Simulation summary

| Crystal | Symmetry | System | Functional | Remark | Theoretical smallest direct gap [eV] | measured |
|---|---|---|---|---|---|---|
| rhombohedral InAl$_3$O$_6$ | #146 | - | DFT-PBEsol | - | 3.765 | - |
| tetragonal LaAgHf$_2$O$_6$ | #123 | P = 8 GPa | DFT-PBEsol | - | 1.659 | - |
| hexagonal Ge$_3$Sn | #186 | - | PBE0 | doubtful: the step to a band edge, which was taken from another method's bands, may not hold here | 0.238 | - |
| trigonal Mo$_4$SSe$_5$Te$_2$ | #156 | P3m1-ordered, unlike-pair fraction 12% | DFT (LDA) | - | 1.054 | - |
| cubic K$_2$AgSbCl$_6$ | - | - | DFT-r2SCAN | - | 2.666 | - |
| Sc2AlGa3N6 | P2/m | on the lattice of Sc2AlIn3N6 | DFT-HSE06 | doubtful: a control may not isolate what it is meant to, or may not be quite as described | 1.675 | - |
| rhombohedral Sc$_3$InN$_4$ | #166 | ε = +1.5% along [1$\bar{1}$00], all other strain components zero | DFT-PBE | - | 1.629 | - |
| HfZrS4 | P-3m1 | -2.4% biaxial strain in the (0001) plane | PBE+D3(BJ) | - | 1.415 | - |
| rock-salt BN | - | - | DFT-PBE | - | 5.822 | BN (hexagonal (h-BN), P63/mmc): smallest direct gap 6.45 eV (film, doped, 300 K, photocurrent excitation spectroscopy) |
| InTaS$_2$Se$_2$ | - | two-dimensional crystal | DFT-r2SCAN | - | 0.656 | - |
| Al$_2$SeS | - | two-dimensional crystal | DFT-r2SCAN | - | 3.175 | - |
| trigonal Mo$_2$Se$_3$Te | #156 | (0001) plane strained biaxially by -1% | GW (G0W0 from PBE) | doubtful | 1.460 | Mo2Se3Te (alloy, P63/mmc): optical gap 1.42 eV (1 layer, photoluminescence peak) |